{"compound": "orthorhombic La₂Ti₂O₇", "space_group": "Cmc2₁", "system": "shear strain of +1.5% between the [001] and [100] directions", "method": "PBE", "energy relative to the unstrained cell [meV/atom]": 0.900, "shear stress [GPa]": 1.535}
{"compound": "Mo₃VS₂Te₆", "space_group": "Pmm2", "system": "(010) biaxial strain, ε = -3%", "method": "rev-vdW-DF2", "longest distance from Te to its first shell of neighbours [Å]": 2.737, "strain normal to the (010) plane [%]": 2.514}
{"compound": "Sb₂Se₂Te", "system": "two-dimensional crystal, isotropic in-plane strain of +3%", "method": "SevenNet-0 (machine-learned potential)", "energy relative to the unstrained cell [meV/atom]": 8.710, "mean in-plane stress, positive in tension [N/m]": 1.449}
{"compound": "Hf2ZrTiO8", "space_group": "I-4", "method": "PBEsol", "lattice constant a [Å]": 5.007, "lattice constant c [Å]": 10.36, "density [g/cm³]": 7.981, "mean distance to the nearest neighbour [Å]": 1.973, "shortest distance from Ti to its first shell of neighbours [Å]": 1.850, "longest distance from Ti to its first shell of neighbours [Å]": 1.850}
{"compound": "ordered W₀.₅Mo₀.₅S₂", "space_group": "P6̄m2", "experimental value": "W0.5Mo0.5S2 (alloy, P63/mmc): band gap = 1.4 eV (photoluminescence at ambient conditions)", "method": "GW (G₀W₀@PBE)", "calculated band gap [eV]": 1.30}
{"compound": "WS₂", "system": "two-dimensional crystal, isotropic in-plane strain of +0.5%", "method": "PBEsol", "energy relative to the unstrained cell [meV/atom]": 0.773, "mean in-plane stress, positive in tension [N/m]": 0.890}
{"compound": "CdI2-type SnSe₂", "system": "(0001) biaxial strain, ε = -1%", "method": "vdW-DF", "remark": "without LO-TO splitting", "top optical phonon [cm-1]": 227}
{"compound": "ordered PbHf₀.₅Zr₀.₅O₃", "space_group": "P4/mmm", "system": "lattice parameters set to Pb₂HfTiO₆ values", "method": "PBEsol+U", "calculated band gap [eV]": 2.28}
{"compound": "Pb₂BiTaO₆", "space_group": "R3̄", "method": "LAK", "volume [Å³/atom]": 15.7}
{"compound": "ordered Sn₀.₅Ge₀.₅Sb₂Te₄", "space_group": "P2/m", "system": "ε_[100] = +1.5%, uniaxial", "method": "rev-vdW-DF2", "remark": "doubtful: the gap is so narrow that the bands may be crossed or inverted", "calculated smallest direct gap [eV]": 0.077}
{"compound": "cubic RbCdF₃", "method": "LDA", "remark": "without LO-TO splitting", "top optical phonon [cm-1]": 463}
{"compound": "IrCu₂Al", "space_group": "R3m", "method": "LDA", "density of states within about 0.2 eV of the Fermi level [states/eV per atom]": 0.444}
{"compound": "LuSi₂TaO₈", "space_group": "I4̄", "system": "(001) biaxial strain, ε = -1.2%", "method": "PBE", "remark": "doubtful: the k-points may have missed a band edge, or a crossing of bands", "mean electron mass [m_e]": 4.43}
{"compound": "La₂BiF₂Cl", "space_group": "P4mm", "method": "r²SCAN", "remark": "doubtful: the cell is unstable against strain in DFT", "elastic constant C11 [GPa]": 104.7, "elastic constant C12 [GPa]": 34.06, "elastic constant C13 [GPa]": 56.75, "elastic constant C33 [GPa]": 80.57, "elastic constant C44 [GPa]": 0.12}
{"compound": "In2PSb", "space_group": "R3m", "method": "MACE-MPA-0 (machine-learned potential)", "lowest optical phonon at the zone centre (negative if imaginary) [cm⁻¹]": 42.99}
{"compound": "MnCoPd₃Ni₃", "space_group": "P4̄m2", "system": "(100) biaxial strain, ε = -1.5%", "method": "PBEsol", "lattice constant c [Å]": 7.321, "density [g/cm³]": 10.31, "mean distance to the nearest neighbour [Å]": 2.548, "shortest distance from Mn to its first shell of neighbours [Å]": 2.545, "longest distance from Mn to its first shell of neighbours [Å]": 2.591, "strain normal to the (100) plane [%]": 1.927}